[r2SCAN+rVV10] Li2HfTe3 [C2/m], interstitial Cu (remark: may include the filling of a band): binding energy of one added Cu atom = -0.90 eV
[r²SCAN] BNi2 [I4/mcm]: volume = 8.5 Å³/atom; vs expt.: volume = 8.82 Å³/atom (diffraction)
[r²SCAN] Tb4ReGa12 [Im-3m]: energy of the cheapest swap of two unlike atoms = 1.32 eV
[r²SCAN] Ti2Au2N [P-3m1]: volume = 14.3 Å³/atom
[HSE06] Li18(AsO5)(AsO4)5 [P1]: calculated band gap = 5.31 eV
[r²SCAN] In3Pd3RhZn [R-3m], (11-23) facet: surface energy = 1.08 J/m2
[r²SCAN] Nb2Mo2O11 [Pmn21], (010) surface: surface energy = 0.51 J/m2
[r²SCAN] Ag3Nb4O12 [R-3]: density = 5.94 g/cm³, energy above competing phases = 46 meV/atom, cohesive energy = 5.74 eV/atom, states at Fermi level = 0.40 per eV per atom
[r2SCAN+rVV10] MoS3 [P21/m], (11-1) facet (remark: perhaps lowered by a distortion): surface energy = 0.12 J/m2
[DD-r2SCANH] ordered K0.5Na0.5F [P63/mmc]: calculated band gap = 12.30 eV
[r2SCAN+rVV10] N3TaZn2 [Cmc21]: shear modulus = 59 GPa, Young's modulus = 159 GPa
[r²SCAN] N4Sc2Zr3 [P-3m1] (remark: the magnetic order is undecided): largest atomic moment = 0.06 μB, magnetisation = 0.04 T, size of the spin polarisation at Fermi level = 30 %